Simulation summary

| formula | symmetry | case | theory | result | lab value |
|---|---|---|---|---|---|
| ZrMo3O8 | P3m1 | - | r2SCAN | total magnetic moment per atom 0.00 μ_B/atom | - |
| CaNi | Cmcm | - | r2SCAN | total magnetic moment per atom 0.00 μ_B/atom | - |
| BaZn3(NH2)3ClF4 | P1 | - | DD-r2SCANH with spin-orbit coupling | calculated energy gap 6.82 eV | - |
| Na2CuAl3Si3 | Imm2 | - | r2SCAN | calculated energy gap 0.00 eV | - |
| CdGa2Se4 | Pc | - | r2SCAN+rVV10 | V/N 25.5 Å³ per atom | CdGa2Se4 (I-4): volume 25.28 Å³/atom (diffraction) |
| Ca3CdSe4 | I4/mmm | - | DD-r2SCANH with spin-orbit coupling | offset of the lowest direct gap above the band gap computed with DD-r²SCANH 0.10 eV | - |
| rock-salt manganous oxide(100) surface | - | - | the study of adsorption in HSE06 (starting from r2SCAN's structures) | adsorption energy E_ads of CO calculated with the HSE06 hybrid functional -0.12 eV; adsorption energy E_ads of H2O calculated with the HSE06 hybrid functional -0.36 eV; HSE06-calculated ΔΔE_ads(CO − H2O) 0.25 eV | - |
| Ba2SrIn2O6 | C2/c | - | HSE06 | total magnetic moment per atom 0.00 μ_B/atom | - |
| CaPaSb2 | P4/mmm | - | r2SCAN | formation energy per atom -0.92 eV atom⁻¹ | - |
| Ta3Se | P4/ncc | - | r2SCAN+rVV10 | formation energy per atom -0.40 eV atom⁻¹ | - |
| Zr3Al4C6 | R-3m | - | HSE06 | calculated energy gap 0.00 eV | - |
| Sc2C (discandium carbide) | P-3m1 | (01-12) slab | PBEsol | surface energy per unit area 1.28 J m-2 | - |
| MoRe7Al4 | P4mm | - | r2SCAN | total magnetic moment per atom 0.00 μ_B/atom | - |
| Sc2TeSe | R3m | - | r2SCAN | incompressibility 78 GPa | - |
| sarcopside-type Ni3(PO4)2 | P21/c | - | r2SCAN+U | shear modulus G 63 GPa; modulus of elasticity in tension 160 GPa | - |
| Fe2GaSb | P-6m2 | - | r2SCAN | total magnetic moment per atom 0.00 μ_B/atom | - |
| Cu16Zn8Si7PoTe32 | P-42m | - | HSEsol | formation energy per atom -0.27 eV atom⁻¹ | - |
| NaSn2I3Br2 | Cmcm | - | DD-RSH-CAM with spin-orbit coupling | calculated energy gap 2.26 eV | - |
| HfSn3F12 | P-1 | - | r2SCAN | calculated energy gap 4.42 eV | - |
| NaMg3Pt2Ga2 | P3m1 | - | PBEsol | total magnetic moment per atom 0.00 μ_B/atom | - |
| Ru5Si4(010) surface | Pnma | - | r2SCAN | work function Φ 4.80 eV | - |
| Fe4Sb5Te3 | P1 | (11-1) surface | r2SCAN | surface energy per unit area 0.78 J m-2 | - |
| CaHgMo2O8 | P-1 | - | r2SCAN+rVV10 | formation energy per atom -2.20 eV atom⁻¹ | - |
| CsRbAu | R3m | - | r2SCAN+rVV10 | V/N 60.0 Å³ per atom | - |
| LiCaYMgS4(111) surface | P2/m | - | r2SCAN+rVV10 | ionisation energy 5.39 eV | - |
| Pr2PtS5 | Pbam | - | r2SCAN | shear modulus G 46 GPa; modulus of elasticity in tension 116 GPa | - |
| Ca5Ni4V6O24 | I4_122 | - | r2SCAN+U+rVV10 | density 4.01 g/cc; formation energy with respect to competing phases -15 meV per atom | - |
| RhSnBr5 | P21 | - | r2SCAN | shear modulus G 4 GPa; modulus of elasticity in tension 10 GPa | - |
| Zr8Al | I4/mmm | face: (0 0 1) | r2SCAN, with faces that a learned potential relaxed and DFT didn't | E_f (5 nm NP, from slabs relaxed by MLIP, not DFT) 0.238 eV atom⁻¹ | - |
| KBa7Cu4(AsO4)7(SO4) | Pm | - | HSE06 | calculated energy gap 3.78 eV | - |
| Pt8Cu3Ag5(01-12) surface | R-3m | - | RPBE | E_ads(O) from RPBE 1.13 eV; RPBE-calculated adsorption energy E_ads for OH 0.50 eV; difference in adsorption energy (O minus OH) calculated with the RPBE functional 0.63 eV | - |
| TiTa2CN2(20-21) surface | P6_3/mmc | - | r2SCAN | surface energy per unit area 2.63 J m-2 | - |